First-principles data

crystal & symmetry & case & functional & remark & volume [Å³/atom] & experimental value \\
\hline
HfNbCN & R3m, No. 160 & ε_[1$\bar{1}$00] = -1.5%, uniaxial & LDA & - & 11 & - \\
HfTi4V2N7 & R3m & -0.75% biaxial strain in the (0001) plane & PBEsol & - & 9 & - \\
CaAl$_2$HfO$_6$ & P4/mmm, No. 123 & - & r2SCAN & - & 10 & - \\
Li2TaAsO6 & P4/m & - & BLYP+U & - & 11 & - \\
HfNb$_2$TiC$_4$ & C2/m, No. 12 & - & r2SCAN & - & 11 & - \\
HfZrTi$_2$Si$_4$ & Pm, No. 6 & - & PET-OMAD-S (machine-learned potential) & - & 16 & - \\
magnesium titanate & I4/mcm, No. 140 & - & SevenNet-0 (machine-learned potential) & - & 11 & MgTiO3 (R-3): volume 10.25 Å³/atom (diffraction) \\
Ga3AlO6 & Cm & +1.5% uniaxial strain along [001] & GFN1-xTB (tight binding) & - & 11 & - \\
ZrTa2N3 & C2/m & at 10 GPa & PBE & - & 11 & - \\
AgCuBr2 & R3m & +0.75% uniaxial strain along [0001] & PET-OMAD-S (machine-learned potential) & - & 25 & - \\
CdSnO2 & Cmc21 & - & LDA & doubtful: it relaxed to a cell whose proportions differ from the given one's by over 8% & 14 & - \\
Hg$_2$SSe & R3m, No. 160 & - & Stillinger-Weber (force field) & - & 27 & - \\